DFT-r2SCAN predicts that ordered GeS0.5Se0.25Te0.25 (No. 6) (remark: doubtful: it includes the strain energy of another functional's geometry) has a formation energy per atom of -0.16 eV per atom. MACE-MPA-0 (machine-learned potential) gives WPt2 (Immm) a formation energy per atom of -0.35 eV per atom. BLYP predicts that Ba2HfMnO6 (No. 123) (remark: not the ground state; doubtful: it includes the strain energy of another functional's geometry) has a formation energy per atom of -2.99 eV per atom. SevenNet-l3i5 (machine-learned potential) predicts that Ni3GaC (Pm-3m) has a formation energy per atom of -0.11 eV per atom. DFT-PBE predicts that Na2SbNbO6 (P4/mmm) has a formation energy per atom of -2.01 eV per atom. DFT-PBE predicts that Li3AgO3 (No. 136) has a formation energy per atom of -1.36 eV per atom. r²SCAN+rVV10 predicts that CaCdSi2O6 (No. 15) has a formation energy per atom of -2.85 eV per atom. MACE-MPA-0 (machine-learned potential) gives WTaGe2Si2 (No. 99) a formation energy per atom of -0.20 eV per atom. revTPSS gives ordered Zr0.125Ti0.875Si (No. 47) (remark: doubtful: it includes the strain energy of another functional's geometry) a formation energy per atom of -0.65 eV per atom. MACE-MPA-0 (machine-learned potential) gives LiBiZr2O6 (No. 12) a formation energy per atom of -2.59 eV per atom. DFT-PBEsol gives CoNi3Si8 (No. 221) a formation energy per atom of -0.51 eV per atom. DFT-PBE gives La4Mn3Sb8 (No. 115) a formation energy per atom of -0.66 eV per atom. SevenNet-l3i5+D3(BJ) (machine-learned potential) predicts that ordered InGa0.5Al0.5O3 (No. 8) has a formation energy per atom of -1.97 eV per atom. DFT-PBE predicts that ordered NaReAs0.5P0.5 (No. 99) has a formation energy per atom of -0.13 eV per atom. Experiment gives LaH2 (Fm-3m) a formation enthalpy of -208 kJ/mol (roughly). DFT-PBE gives fluorite-type lanthanum dihydride (No. 225) (remark: doubtful: it includes the strain energy of another functional's geometry) a formation energy per atom of -0.60 eV per atom. PET-OMAD-S (machine-learned potential) gives ordered Sn0.25Si0.25Ge0.5 (No. 156) a formation energy per atom of 0.08 eV per atom.